Simulation summary

| Compound | Symmetry | System | Method | Result | measured |
|---|---|---|---|---|---|
| ordered Ga0.25Al0.75P0.5Sb0.5 | Amm2 | -3% strain applied along the [001] axis | HSE06 | CBM effective mass 0.21 m0 | - |
| uranium diantimonide | P4/nmm | - | rMS-RPBEl | electronic DOS in a window of about ±0.4 eV centered on the Fermi energy 2.093 states/eV per atom; largest atomic spin magnetic moment 1.906 μB | ordered moment = 1.9 μB (ZrSiS type, for U) |
| AuInSe2 | R-3m | - | PBEsol | minimum optical phonon frequency ω_min at the Γ point (imaginary modes negative) 50.56 1/cm | - |
| ZrCoSi | Pnma | - | PET-OMAD-S (machine-learned potential) | average volume per atom 14.4 Å3/atom | - |
| CO2 | Pa-3 | - | optB88-vdW | VRH shear modulus G 7.20 GPa; E_VRH 19.02 GPa; elastic tensor component C11 23.93 GPa; elastic tensor component C12 14.65 GPa; elastic tensor component C44 9.66 GPa | Young's modulus = 13.12 GPa (solid, 80 K) |
| ZnNa2SiSe4 | I-4 | external pressure of 2 GPa | HSE06 | CBM effective mass 0.23 m0 | - |
| In2Zn2S5 | R3m | (11-20) plane strained biaxially by -1.5% | r²SCAN+D3(BJ) | average volume per atom 21.4 Å3/atom | unstrained In2Zn2S5 (R3m): volume = 22.00 Å³/atom (diffraction) |
| ordered Zn0.5Cd0.5Se2 | P2_1/c | - | PBEsol+D3(BJ) | computed direct gap Eg,dir 0.854 eV | - |
| Al2Ga3Hf3 | Pmmm | - | r2SCAN | electronic DOS in a window of about ±0.2 eV centered on the Fermi energy 0.424 states/eV per atom; VRH shear modulus G 72.97 GPa; E_VRH 180.2 GPa; Voigt-Reuss-Hill Poisson ratio ν_VRH 0.235; aggregate compressional wave velocity VP 4.733 km/s; polycrystalline shear wave velocity 2.786 km/s | - |
| Hg4Mg3Se7 | R3m | 14% unlike-species pairs, R3m ordering | r²SCAN+D3(BJ) | heat of formation -0.75 eV per atom | - |
| Pb4Ni3Pt2 | P3m1 | - | r2SCAN | theoretical density 13.54 g/cm3; nearest-neighbor distance averaged over all atoms 2.637 angstrom; a 4.327 angstrom; lattice constant c 10.55 angstrom; d_avg (Pb site to first-shell neighbours) 2.787 angstrom | - |
| Al2GaScO6 | P-3m1 | - | MACE-MPA-0 (machine-learned potential) | minimum optical phonon frequency ω_min at the Γ point (imaginary modes negative) 110.7 1/cm | - |